Simulation summary

## MoPtTe₄ (P-6m2, no. 187), Nb substitutional on Mo (Nb(Mo)), sublattice concentration 1/4
rev-vdW-DF2 results
electronic density of states near the Fermi level (within about 0.4 eV): 0.460 states/eV per atom

## SiGe (I-4m2), B substituting for Si (next to 2 Ge and 2 Si), 1 in 15
PET-OMat-S (machine-learned potential) results
ΔE_sub: 0.62 eV

## LiOH (P4/nmm), sheet, 1 layer
PBE results
computed E_gap: 4.28 eV

## WMo₃Se₈ (P-6m2, no. 187), neutral Se vacancy defect (v(Se)) (site 4 of 4), periodic cell with 48 atoms
r2SCAN+D3(BJ) results
mean radial displacement of the defect's first coordination shell (positive outward): -0.048 angstrom
maximum host-atom displacement: 0.052 angstrom

## MgCdZnS₃ (P3m1, no. 156), In substitutional on Cd (In(Cd)) (site 2 of 2), sublattice concentration 1/6
PBE results
computed widest band gap in the vicinity of the Fermi level: 1.279 eV
computed HOMO-LUMO energy gap ΔEHL: 0.000 eV

## TiWSi₄ (F222, no. 22)
PBE results
electronic density of states near the Fermi level (within about 0.2 eV): 0.317 states/eV per atom

## Ba₂SrSn₃O₉ (P-3m1, no. 164)
MACE-MPA-0 (machine-learned potential) results
volume: 14.4 Å³ per atom

## manganese(II) oxide, (001)-oriented slab, roughly 11 Å in thickness, outermost Mn sites occupied by Ni
PBE results
electronic density of states near the Fermi level (within about 0.2 eV): 0.712 states/eV per atom
spin polarization around the Fermi energy: -39.33 %

## TaWMo₂S₈ (Cm, no. 8), 2D sheet, 2-layer stack
LDA results
work function φ: 6.08 eV

## (100)-oriented orthorhombic magnesium silicon nitride surface, film thickness 13.2 Å
PBEsol+D3 results
computed E_gap: 2.31 eV
experiment: bulk MgSiN2 (wurtzite-type superstructure, orthorhombic, Pna21): band gap 5.6 eV (powder, X-ray absorption and emission spectroscopy)

## TaNbC₂ (R-3m, no. 166), neutral O at an interstitial site (Oᵢ), relative to the pure elements, supercell of 32 atoms
MACE-MPA-0 (machine-learned potential) results
energy of formation: 2.23 eV

## (111)-oriented fcc tin surface, film thickness 8.2 Å
PBEsol results
work function φ: 3.66 eV
experiment: Sn (β, I41/amd): work function 4.39 eV (photoelectric threshold)

## In₃PAs₂ (I-4m2, no. 119), Pb substitutional on In (Pb(In)) (next to 4 As), biaxial ε∥ = -1.5% on (001), 16.7% Pb
PBEsol results
lattice parameter along the a axis: 4.198 angstrom
c: 18.80 angstrom
⟨dNN⟩ (dopant site, 4-fold coordination): 2.751 angstrom
ΔV_atom/V_atom: 3.021 %

## InAlN2 (I-42d)
PBEsol results
lattice parameter along the a axis: 4.700 angstrom
c: 9.206 angstrom
calculated density: 5.547 g/cm³
average nearest-neighbor distance: 1.965 angstrom
smallest interatomic separation: 1.900 angstrom

## TiSi₄C₅ (R3m, no. 160), neutral C self-interstitial (Cᵢ), relative to the pure elements, supercell of 40 atoms
LDA results
remark: doubtful: it includes the strain energy of another functional's geometry
energy of formation: 1.35 eV

## C, P substituting for C in a sheet, 1 in 32
HSE06 results
remark: doubtful: the result may have an error that comes from the set-up or the analysis
maximum site-projected spin moment: 0.106 μ_B

## TaVC (P3m1, no. 156), neutral Ta on the vanadium site (Ta(V)), periodic cell with 27 atoms
r2SCAN results
electronic density of states near the Fermi level (within about 0.4 eV): 0.390 states/eV per atom

## (100)-oriented mercuric sulfate surface (Pmn2₁, no. 31), film thickness 16.4 Å
HSEsol results
ionization potential: 8.73 eV

## (010)-oriented Ag₂PdO₂ surface (Immm, no. 71), film thickness 6.8 Å
r2SCAN results
specific surface energy: 0.95 J m⁻²

## (10-10)-oriented SnPb₂SeTe₂ surface (P-3m1, no. 164), film thickness 15.4 Å
PBEsol results
average nearest-neighbor distance: 2.990 angstrom
slab thickness d between the centres of the outermost atoms: 14.21 angstrom
smallest interatomic separation: 2.851 angstrom

## (10-10)-oriented iron selenide surface (P6₃mc, no. 186), film thickness 13.5 Å
LDA results
remark: not the ground state
electronic density of states near the Fermi level (within about 0.2 eV): 1.225 states/eV per atom
spin polarization around the Fermi energy: -41.64 %
maximum site-projected spin moment: 2.709 μ_B

## In₃AlGaN₂As₃ (Cm, no. 8)
LDA results
ΔEf: -0.27 eV/atom

## SrTiGeO5 (P21/c), Ga substituting for Ge, 1 in 4
PBEsol results
lattice parameter along the a axis: 6.820 angstrom
unit-cell parameter b: 9.075 angstrom
c: 7.271 angstrom
⟨dNN⟩ (dopant site, 4-fold coordination): 1.843 angstrom
ΔV_atom/V_atom: 1.131 %

## 4H-zinc sulfide, Cl substitutional on S (Cl(S)) (site 2 of 2), biaxial ε∥ = +2.4% on (0001), 25% Cl
PBE results
remark: doubtful
total magnetic moment per cell: 0.221 μ_B
maximum site-projected spin moment: 0.069 μ_B

## RuCuAl₄ (I422, no. 97)
PBE results
min. optical phonon freq. at Γ (imag. as negative): 140.4 cm⁻¹

## Bi2O2Se (I4/mmm), (101) surface, 11.1 Å film
HSE06@PBE results
electron affinity χ: 2.99 eV

## (010)-oriented SnGeSiN₄ surface (P2₁/m, no. 11), film thickness 7.9 Å
r2SCAN+D3(BJ) results
remark: doubtful: it includes the strain energy of another functional's geometry
specific surface energy: 2.18 J m⁻²

## (010)-oriented Cd₅HgSe₃Te₃ surface (Cm, no. 8), film thickness 13.4 Å
PBEsol results
ionization potential: 5.32 eV

## AuCu3Sn4 (C2/m), (010) surface, 8.4 Å film
PBEsol results
electronic density of states near the Fermi level (within about 0.2 eV): 0.455 states/eV per atom

## Ti₂Sn₂S₇Se (P3m1, no. 156), Ta substitutional on Sn (Ta(Sn)) (site 2 of 2), sublattice concentration 1/6
PBE+D3(BJ) results
remark: doubtful
total magnetic moment per cell: 0.380 μ_B
maximum site-projected spin moment: 0.071 μ_B

## (10-10)-oriented ZrTiN₂ surface (R-3m, no. 166), film thickness 5.4 Å
PBEsol results
electronic density of states near the Fermi level (within about 0.2 eV): 0.536 states/eV per atom

## B₄SbP₃ (P-43m, no. 215)
GFN1-xTB (tight binding) results
computed widest band gap in the vicinity of the Fermi level: 1.570 eV
computed HOMO-LUMO energy gap ΔEHL: 1.570 eV